Task: estimate the SOGGA result for an As_Ge center (9-fold site) in LaNi6Ge4 in P-6m2, hexagonal (1 in 12).
Answer: substitution energy 0.00 eV

Q: What does HSE03 give for a (11-20)-oriented surface of MgPb2S2Se in P3m1, trigonal (8.1 Å film)?
A: The theoretical VBM–CBM gap is 2.28 eV.

Q: What does PBEsol give for a (110)-oriented surface of Sn in Pa-3, cubic (6.4 Å film)?
A: The ⟨d_NN⟩ is 3.025 Å, the separation of the film's two opposite outermost atomic planes is 5.588 Å and the shortest interatomic contact is 3.011 Å.

Q: What does r2SCAN give for CsLuTe2 in P63/mmc, hexagonal?
A: The theoretical largest E_g near the Fermi energy is 1.698 eV and the theoretical E_gap (HOMO-LUMO) is 1.698 eV.

Q: What does HSE06+D3(BJ) give for P in Amm2, orthorhombic?
A: The theoretical largest E_g near the Fermi energy is 1.496 eV and the theoretical E_gap (HOMO-LUMO) is 1.496 eV.
In experiments on P (black phosphorus, Cmce), the band gap is 0.34 eV (single crystal, literature experiment).

Q: What does PBEsol give for an Y_Hf center in ScHf2Pt9 in P4/mmm, tetragonal (1 in 8)?
A: The near-Fermi-level density of states (DOS, window half-width ≈ 0.4 eV) is 0.402 states/eV per atom.

Q: What does BEEF-vdW give for a neutral H_i center in ordered Ba0.5Sr0.5Zn in P4/mmm, tetragonal (32-atom cell, from the pure elements) (remark: doubtful: it includes the strain energy of another functional's geometry)?
A: The formation energy is -0.13 eV.

Task: estimate the PBEsol result for Mg4Pd5Au4 in C2/m, monoclinic.
Answer: B_0 131 GPa